DFT results

compound; space group; experiment; functional; remark; highest Γ-point phonon frequency [1/cm]
CrK₃MnO₈; R3m; -; r²SCAN; without LO-TO splitting; 1009
rhombohedral Cr2S3; R-3; highest zone-centre phonon = 363.5 cm⁻¹ (powder, Raman); PBEsol+U; without LO-TO splitting; 367
AgO₈Te₂Y; I4̄; -; r²SCAN; without LO-TO splitting; 762
ordered Mg₀.₅Cd₀.₅S; P4̄m2; -; r²SCAN; without LO-TO splitting; 371